Simulation summary

## Sc4RhPd2Ga [R-3m]
r2SCAN results
volume: 18 Å3/atom

## Co3Ga2Al2(0001) surface [R-3m], thickness t = 12.8 Å
HISS results
work function Φ: 4.7 eV

## Ni2InGa2(10-10) surface [P-3m1], thickness t = 11.0 Å
r²SCAN+rVV10 results
D(E) averaged from about 0.2 eV below to about 0.2 eV above EF: 0.431 states/eV per atom

## β-iron disilicide
DD-RSH-CAM results
calculated largest eigenvalue gap in the neighborhood of the Fermi level: 1.506 eV
calculated energy gap between occupied and unoccupied states: 1.506 eV
measured: band gap 0.88 eV (thermal gap, extrapolated to 0 K, intrinsic resistivity)

## Hf2Cu2Ga [P4/mbm]
MACE-MPA-0 (machine-learned potential) results
frequency of the lowest Γ-point optical mode (negative values denote imaginary frequencies): 61.86 cm⁻¹

## CoCu5Al(100) surface [I4mm], thickness t = 3.9 Å
r2SCAN results
γ_surf: 1.8 J m-2

## ordered Cd0.25Zn0.75O [Pm], copper incorporated on the cadmium sublattice (site 2 of 2), on 1 of 4 sublattice sites
HSE06 results
calculated largest eigenvalue gap in the neighborhood of the Fermi level: 1.991 eV
calculated energy gap between occupied and unoccupied states: 1.991 eV
total spin moment ms of the cell: 1 μB
maximum local spin moment: 0.763 μB
measured: Cd0.25Zn0.75O (alloy, P63mc): band gap 2.46 eV (film, near-band-edge luminescence)

## Sr2V2O7 (strontium pyrovanadate) [C2/m], (110) face, thickness t = 17.6 Å
LDA+U results
remark: doubtful: it includes the strain energy of another functional's geometry
γ_surf: 0.7 J m-2

## NaLiZnSe2 [C2/m]
HISS results
calculated band gap Eg: 3.2 eV

## Mg4Pt2GaSi [P-6m2], neutral platinum antisite on the gallium site, 32-atom cell, chemical potentials of the pure elements
r2SCAN results
remark: doubtful
defect formation energy: 1.1 eV

## KCuTe(11-20) surface [P-6m2], thickness t = 15.4 Å
HSE06 results
mean nearest-neighbour distance: 2.824 Å
film thickness measured between the outermost atomic centers: 13.72 Å
shortest nearest-neighbor distance: 2.430 Å

## Ru4Ni(010) surface [Immm], thickness t = 7.4 Å
LDA results
work function Φ: 5.0 eV